| formula | space group | lab value | method | remark | result |
|---|---|---|---|---|---|
| ZnGa2Te4 | P-42m, tetragonal | - | DFT-HSE06 | without LO-TO splitting | top zone-centre optical mode 232 cm⁻¹ |
| KCoSe2 | R3m, rhombohedral | - | PBEsol+DMFT | - | calculated bandgap energy 0.68 eV |
| NaCa2AsO | P4/mmm, tetragonal | - | r2SCAN+D3(BJ) | - | atomic volume 19.1 Å³/atom |
| Nb3In | Pm-3n, cubic | - | DFT-r2SCAN | - | density of states within about 0.4 eV of the Fermi energy 1.266 states/eV per atom |
| 2H-ZnSe | - | band gap 2.83 eV (wurtzite, 300 K) | DFT-HSE06 | - | calculated bandgap energy 2.47 eV |
| PtB | P63/mmc, hexagonal | volume 9.91 Å³/atom (diffraction) | DFT-r2SCAN | - | atomic volume 11.0 Å³/atom |
| AlIn3P4 | Cm | AlIn3P4 (alloy, P63mc): band gap 2.05 eV (nanostructure, 300 K, cathodoluminescence) | DFT-PBEsol | - | calculated bandgap energy 1.12 eV |
| MgAs2 | Pna21 | - | DFT-r2SCAN | - | electron effective mass 0.47 m_0 |
| LiCu2AsS4 | I-42m, tetragonal | - | r2SCAN+SOC | - | mh* (harmonic average over directions) 0.529 m_0 |
| ScAlSi | P-62m, hexagonal | - | SG4 | - | atomic volume 16.8 Å³/atom |
| Ba2AlTaO6 | Fm-3m, cubic | - | CAM-B3LYP | - | calculated minimum direct band gap 8.332 eV |
| YCu3Ge | P4mm, tetragonal | - | DFT-HSE06 | without LO-TO splitting | top zone-centre optical mode 269 cm⁻¹ |